Calculated properties

- PbO (#186): LDA volume 19.9 Å³ per atom; vs experimental value: PbO (P4/nmm): volume 19.64 Å³/atom (diffraction)
- ordered CdSe₀.₂₅Te₀.₇₅ (#6), -1% biaxial strain in the (001) plane: PBEsol calculated band gap 0.42 eV
- Ga₃NP₂ (#44): HSE06 calculated band gap 1.20 eV
- MgB2GeO6 (R-3): PBEsol bulk modulus 162 GPa
- CdPb₃Se₂Te₂ (#160): r2SCAN formation energy -0.56 eV per atom
- TiPdCuAu (I-4m2): SevenNet-0 (machine-learned potential) shear modulus (Hill average) 27.94 GPa, Young's modulus (Hill average) 79.50 GPa, elastic constant C11 198.1 GPa, elastic constant C12 173.2 GPa, elastic constant C13 150.1 GPa, elastic constant C33 206.2 GPa
- Cu₂RuV (#123): PBEsol bulk modulus 222 GPa
- Pt₅MgP (#123): HSEsol lowest optical phonon at the zone centre (negative if imaginary) 72.77 cm⁻¹
- NbCrSr₂O₆ (#12), +1% uniaxial strain along [010]: PBEsol (remark: not the ground state) volume 12.1 Å³ per atom
- CsAgSeF6 (P312): PBEsol lowest optical phonon at the zone centre (negative if imaginary) 27.64 cm⁻¹, mean electronic relative permittivity 2.400, long-wavelength refractive index (mean over directions) 1.549, birefringence (extraordinary less ordinary index) -0.114
- cubic perovskite MgRbCl₃: PBEsol static dielectric constant 9.4
- Ba2AgCuSb2 (P-6m2): MACE-MPA-0 (machine-learned potential) shear modulus (Hill average) 25.62 GPa, Young's modulus (Hill average) 63.63 GPa, elastic constant C11 85.59 GPa, elastic constant C12 30.23 GPa, elastic constant C13 24.26 GPa, elastic constant C33 52.84 GPa
- RhPtHf₄ (#123): r2SCAN phonon-limited resistivity at 300 K 25.3 μΩ cm
- SnAl₄SiSe₂ (#82): HSE06 (remark: doubtful: it includes the strain energy of another functional's geometry) energy of mixing from Al2SiSe and Al2SnSe in the I-42d structure 12.09 meV/atom
- AsCl2Br (P1), at 6 GPa: HLE17 calculated smallest direct gap 2.209 eV
- ordered HfSe₁.₅S₀.₅ (#164): rVV10 calculated band gap 0.48 eV; vs experimental value: HfSe1.5S0.5 (alloy, P-3m1): band gap 1.35 eV (300 K, optical absorption edge)
- ZnCd₂MgO₄ (#160), +1.8% shear strain between [0001] and [11-20]: r2SCAN calculated smallest direct gap 0.549 eV
- AgYCaSe₃ (#63): PBEsol (remark: without LO-TO splitting) highest zone-center phonon 205 cm⁻¹
- AlLiTe₂O₈ (#12), on the lattice of LiAlSe2O8: r2SCAN static dielectric constant 9.3
- SiTeS₄ (#10): rev-vdW-DF2 formation energy -0.29 eV per atom
- CsK2Br3 (I4/mmm): SevenNet-l3i5 (machine-learned potential) elastic Debye temperature 111.9 K
- AlB₅N₆ (#156), +0.75% biaxial strain in the (0001) plane: PBEsol volume 6.7 Å³ per atom
- PtNb₅ (#12): r2SCAN+SOC calculated band gap 0.00 eV
- InGeCrF₆ (#143), -1.5% uniaxial strain along [11-20]: TPSSh magnetic moment 0.33 μB per atom
- CrFeSe2 (P-4m2): r2SCAN+rVV10 (remark: not the ground state) magnetic moment 0.87 μB per atom
- LiKSe (#187): PBEsol volume 25.2 Å³ per atom; vs experimental value: LiKSe (P4/nmm): volume 24.62 Å³/atom (diffraction)
- IBr3 (P-1), at 2 GPa: rVV10 volume 31.4 Å³ per atom
- InIr₂Mg (#225): TM volume 15.6 Å³ per atom
- GeB₂ZrS₃O₃ (#1): PBEsol transverse speed of sound in a polycrystal 2.303 km/s, elastic Debye temperature 297.8 K
- RuNb₅ (#123): HSE06 bulk modulus 205 GPa
- Bi₃In₃Cd₃SeS₂ (#8): PBEsol bulk modulus 41 GPa
- Y2TeSeH2 (P-6m2): PET-OMat-S (machine-learned potential) bulk modulus 76 GPa